rigid-ion Morse (force field) predicts that dimagnesium silicate (Mg2SiO4) [P-3m1] has a volume of 11 Å³ per atom. When Mg2SiO4 (Pnma) is measured, the volume is 10.34 Å³/atom (diffraction).